Computed values

Within PBEsol, Mg3VNi4 [R-3m] (-2.4% uniaxial strain along [11-20]) is found to have a cell volume per atom of 13.0 Å³ per atom.
Ca3 N8 Na1 Ta4 [R3̄m, rhombohedral] (uniaxially strained by -1.5% along [112̄0]) was studied in PET-OMat-S (machine-learned potential), where its cell volume per atom equals 12.0 Å³ per atom.
Nb2 Pt3 [I4/mmm, tetragonal] was studied in PET-OMAD-S (machine-learned potential), where its K_0 equals 220 GPa.
As measured, Bi1 Cr1 O3 (C2/c) has an ordered moment of 2.55 μB (for Cr, by neutron diffraction). Within N12, Bi1 Cr1 O3 [Pm3̄m, cubic] is found to have an electronic DOS in a window of about ±0.4 eV centered on the Fermi energy of 0.320 states/eV per atom and a largest local spin magnetic moment μ_spin of 2.495 Bohr magnetons.
Ni2AgSn6 [C2/m] (+0.75% biaxial strain in the (001) plane) was studied in r2SCAN, where its longest Ni–X distance (X = first-shell neighbor) equals 2.846 angstrom and its perpendicular strain ε_⊥ along the (001) normal equals -0.779 %.
Within PET-OMat-S (machine-learned potential), Co1 Ge1 Ru1 Zr1 [F4̄3m, cubic] is found to have a cell volume per atom of 14.9 Å³ per atom.
Co3CuAl4 [P3m1] (on the lattice of Co3CuIn4) was studied in r²SCAN+rVV10 (remark: doubtful: a control may not isolate what it is meant to, or may not be quite as described), where its magnetization M equals 0.63 μ_B/atom.
C₁₂H₈AgN₅O₃ [C2, monoclinic] was studied in rVV10, where its calculated direct band gap equals 1.590 eV.